DFT results

SrZn (space group R-3m) | BEEF-vdW | density of states within about 0.2 eV of the Fermi level: 0.919 states/eV per atom | mean Fermi velocity: 3.808 10⁵ m/s
L12 Pd3Sn (space group Pm-3m), +3% biaxial strain in the (110) plane | DFT (r2SCAN) | volume: 17 Å³/atom [experiment: unstrained Pd3Sn (Pm-3m): volume 15.61 Å³/atom (diffraction)]